crystal  symmetry  system  measured  method  result
HfTiN2  P4/mmm  -  -  LDA  lattice parameter a 3.072 Å; lattice parameter c 4.343 Å; mass per unit volume 10.31 g/cm³; average nearest-neighbor distance ⟨d_NN⟩ 2.171 Å; separation of the closest pair of atoms 2.171 Å
Al5Sb4Bi  I-4m2  Se substituting for Bi, 1 in 5  -  GGA-PBE  lattice parameter a 4.419 Å; lattice parameter c 31.34 Å; avg. dopant–NN distance (4 neighbors) 2.634 Å; change in cell volume per atom -0.398 %
orthorhombic BaH₂  -  -  a = 6.81, b = 4.168, c = 7.87 Å (powder X-ray diffraction, on the paper's own axes), density 4.15 g/cm³ (distorted PbCl2 type)  GGA-PBEsol  lattice parameter a 6.694 Å; b 4.120 Å; lattice parameter c 7.757 Å; mass per unit volume 4.326 g/cm³; average nearest-neighbor distance ⟨d_NN⟩ 2.639 Å; separation of the closest pair of atoms 2.568 Å
NbTiSi₄  C2, monoclinic  -  -  GGA-PBEsol  lattice parameter a 3.525 Å; b 13.60 Å; lattice parameter c 3.574 Å
In₄As₃P  P4̄3m, cubic  Ge_As defect, 1 in 12  -  GGA-PBE  lattice parameter a 6.118 Å; avg. dopant–NN distance (4 neighbors) 2.628 Å; change in cell volume per atom 0.093 %
Al₄Ni₃Pt  C2/m, monoclinic  -  -  GGA-PBEsol  lattice parameter a 5.847 Å; b 11.61 Å; lattice parameter c 2.921 Å
CdI2-type HfSe₂  -  -  a = 3.748 Å (CdI2 type), density 7.46 g/cm³  PBE+D3(BJ)  lattice parameter a 3.713 Å; lattice parameter c 6.081 Å; mass per unit volume 7.696 g/cm³; average nearest-neighbor distance ⟨d_NN⟩ 2.666 Å; average distance between Se and its 3 nearest neighbours 2.666 Å
Co₄GeSi₃  R3, rhombohedral  Ni_Co defect (next to 6 Co, 1 Ge and 6 Si), 12.5% Ni  -  GGA-PBEsol  lattice parameter a 6.255 Å; lattice parameter c 7.731 Å; avg. dopant–NN distance (13 neighbors) 2.541 Å; change in cell volume per atom 0.517 %
ZrNi  -  (001) film, about 8 Å thick  -  GGA-PBE  lattice parameter a 3.302 Å; b 9.988 Å; average nearest-neighbor distance ⟨d_NN⟩ 2.576 Å; vertical height h between the lowest and highest atoms 5.952 Å
Ni3Fe  I4/mmm  -  -  GGA-PBEsol  lattice parameter a 3.488 Å; lattice parameter c 6.969 Å
vacancy-ordered double perovskite PtCs₂I₆  -  Al_Pt defect, 1 in 4  -  r²SCAN  lattice parameter a 11.55 Å; avg. dopant–NN distance (6 neighbors) 2.778 Å; change in cell volume per atom -0.574 %
LaTeF  P4/nmm  As substituting for Te, 1 in 8  -  GGA-PBE  lattice parameter a 4.271 Å; lattice parameter c 7.747 Å; avg. dopant–NN distance (13 neighbors) 3.454 Å; change in cell volume per atom -1.334 %
CuAu-ordered GaInSb₂  P4̄m2, tetragonal  Cd_Ga defect, 25% Cd  -  GGA-PBE  lattice parameter a 4.576 Å; lattice parameter c 6.454 Å; avg. dopant–NN distance (4 neighbors) 2.799 Å; change in cell volume per atom 1.718 %
Al₂NP  R3m, rhombohedral  S_P defect, 25% S  -  GGA-PBE  lattice parameter a 3.460 Å; lattice parameter c 17.58 Å; change in cell volume per atom -0.766 %
CoRh  R3̄m, rhombohedral  -  -  GGA-PBE  lattice parameter a 2.642 Å; lattice parameter c 12.70 Å; mass per unit volume 10.50 g/cm³; average nearest-neighbor distance ⟨d_NN⟩ 2.610 Å; separation of the closest pair of atoms 2.610 Å
TiTaSi2  P-6m2  -  -  GGA-PBEsol  lattice parameter a 2.910 Å; lattice parameter c 8.272 Å; mass per unit volume 7.802 g/cm³; average nearest-neighbor distance ⟨d_NN⟩ 2.651 Å; separation of the closest pair of atoms 2.637 Å